Computed values

Compound; Space group; Case; Functional; Remark; Result; measured
Sn4S3Se2Te3; #6; -; optB86b-vdW; -; electronic DOS in a window of about ±0.4 eV centered on the Fermi energy 0.299 states/eV per atom; -
W3ReS4Se4; #156; 4 GPa; SCAN; -; electronic DOS in a window of about ±0.4 eV centered on the Fermi energy 0.208 states/eV per atom; -
In4Ga3N6As; R3m; -; GGA-PBEsol; doubtful; electronic DOS in a window of about ±0.4 eV centered on the Fermi energy 0.142 states/eV per atom; -
Ta5B6; #65; -; r²SCAN+rVV10+SOC; -; electronic DOS in a window of about ±0.4 eV centered on the Fermi energy 0.239 states/eV per atom; -
Ta4O5S5; #2; -; GGA-PBEsol; -; electronic DOS in a window of about ±0.4 eV centered on the Fermi energy 0.182 states/eV per atom; -
Li2Fe3TeO8; P63mc; at 4.5 GPa; GGA-PBE; doubtful; "electronic DOS in a window of about ±0.4 eV centered on the Fermi energy 0.592 states/eV per atom; maximum spin magnetic moment on a single atom 3.390 μ_B"; -
NbWMo2Se8; #156; 6 GPa; PBE+D3(BJ); -; electronic DOS in a window of about ±0.4 eV centered on the Fermi energy 0.215 states/eV per atom; -
V2TaNbO8; #71; under uniaxial strain of +1.6% in the [001] direction; GGA-PBEsol; -; "electronic DOS in a window of about ±0.4 eV centered on the Fermi energy 0.522 states/eV per atom; spin polarization around the Fermi energy 85.24 %; maximum spin magnetic moment on a single atom 1.515 μ_B"; -
Ti3Nb3Al2C4; P-3m1; -1% biaxial strain in the (0001) plane; GGA-PBE; -; electronic DOS in a window of about ±0.4 eV centered on the Fermi energy 0.309 states/eV per atom; -
Ta3VS10; #99; -; GGA-PBE; -; "electronic DOS in a window of about ±0.4 eV centered on the Fermi energy 0.465 states/eV per atom; spin polarization around the Fermi energy 23.34 %; maximum spin magnetic moment on a single atom 0.893 μ_B"; -
TiCoSi; Pnma; +3% uniaxial strain along [010]; GGA-PBE; -; "electronic DOS in a window of about ±0.4 eV centered on the Fermi energy 0.816 states/eV per atom; strain energy per atom 6.951 meV/atom; tension-positive uniaxial stress 5.904 GPa"; -
NbMnB2; #38; ferromagnetically ordered; PW91; -; "electronic DOS in a window of about ±0.4 eV centered on the Fermi energy 0.512 states/eV per atom; spin polarization around the Fermi energy 29.47 %; maximum spin magnetic moment on a single atom 1.999 μ_B"; -
HfTaC2; #12; ordered variant in C2/m; GGA-PBEsol; -; electronic DOS in a window of about ±0.4 eV centered on the Fermi energy 0.263 states/eV per atom; -
HfTi5N6; P2/m; -3.6% biaxial strain in the (001) plane, other dimensions held; GGA-PBEsol; -; "electronic DOS in a window of about ±0.4 eV centered on the Fermi energy 0.354 states/eV per atom; strain energy per atom 58.91 meV/atom; direction-averaged in-plane stress σ_ip (positive for tension) -29.02 GPa"; -
Cr3Te4; C2/m; spins alternating (010) planes; GGA-PBE; -; "electronic DOS in a window of about ±0.4 eV centered on the Fermi energy 0.430 states/eV per atom; maximum spin magnetic moment on a single atom 3.572 μ_B"; Cr3Te4 (monoclinic, C2/m): ordered moment = 2.68 μB (single crystal, for Cr, 3 K, field-dependent magnetization M(H))
SiC; P-3m1; -; GGA-PBE; -; electronic DOS in a window of about ±0.4 eV centered on the Fermi energy 0.196 states/eV per atom; -
Ga12P6BiSb4As; #8; at the lattice parameters of In12P6BiSb4As; GGA-PBEsol; -; electronic DOS in a window of about ±0.4 eV centered on the Fermi energy 0.127 states/eV per atom; -
Fe3NiB2; Cmcm; +2% biaxial strain in the (001) plane; rSCAN; -; "electronic DOS in a window of about ±0.4 eV centered on the Fermi energy 0.490 states/eV per atom; spin polarization around the Fermi energy -42.00 %; maximum spin magnetic moment on a single atom 2.600 μ_B"; -
ZrTaAl2; #156; -; GGA-PBE; -; electronic DOS in a window of about ±0.4 eV centered on the Fermi energy 0.795 states/eV per atom; -
α-pentatantalum trisilicide; -; Fmmm input geometry; GGA-PBEsol; -; electronic DOS in a window of about ±0.4 eV centered on the Fermi energy 0.353 states/eV per atom; -
Ga3NPAs; #8; -; GGA-PBEsol; -; electronic DOS in a window of about ±0.4 eV centered on the Fermi energy 0.035 states/eV per atom; -
Hf8C3N3; C2/m; +2% biaxial strain in the (001) plane, other dimensions held; GGA-PBEsol; -; "electronic DOS in a window of about ±0.4 eV centered on the Fermi energy 0.439 states/eV per atom; strain energy per atom 16.67 meV/atom; direction-averaged in-plane stress σ_ip (positive for tension) 9.691 GPa"; -
TaNbC2; #123; -; r²SCAN; -; electronic DOS in a window of about ±0.4 eV centered on the Fermi energy 0.321 states/eV per atom; -
Ge2Si9C; P3m1; -; GFN1-xTB (tight binding); -; electronic DOS in a window of about ±0.4 eV centered on the Fermi energy 0.154 states/eV per atom; -